First-principles data

Ge1 Si9 (I-4, No. 82) / PET-OMat-S (machine-learned potential) / volume per atom: 21 Å³ per atom
orthorhombic perovskite magnesium metatitanate / DFT-PBEsol / volume per atom: 10 Å³ per atom; vs measured: MgTiO3 (R-3): volume = 10.25 Å³/atom (diffraction)
LN (C2/m, No. 12) / SevenNet-0 (machine-learned potential) / volume per atom: 13 Å³ per atom; vs measured: LiNbO3 (R3c): volume = 10.62 Å³/atom (300 K, diffraction)
Ca2Ta2O7 (Fd-3m) / PW91+U / volume per atom: 13 Å³ per atom; vs measured: volume = 12.67 Å³/atom (diffraction)
Al2 Ga3 In1 Sb6 (Cm, No. 8), +0.8% uniaxial strain along [100] / PET-OMat-S (machine-learned potential) / volume per atom: 25 Å³ per atom
Hf4CN3 (C2/m), +3% biaxial strain in the (001) plane / CHGNet 0.3.0 (machine-learned potential) / volume per atom: 12 Å³ per atom
RuFe6 (C2/m) / PET-OMat-S (machine-learned potential) / volume per atom: 12 Å³ per atom
ScPb2NbO6 (Pmm2) / MACE-MPA-0 (machine-learned potential) / volume per atom: 14 Å³ per atom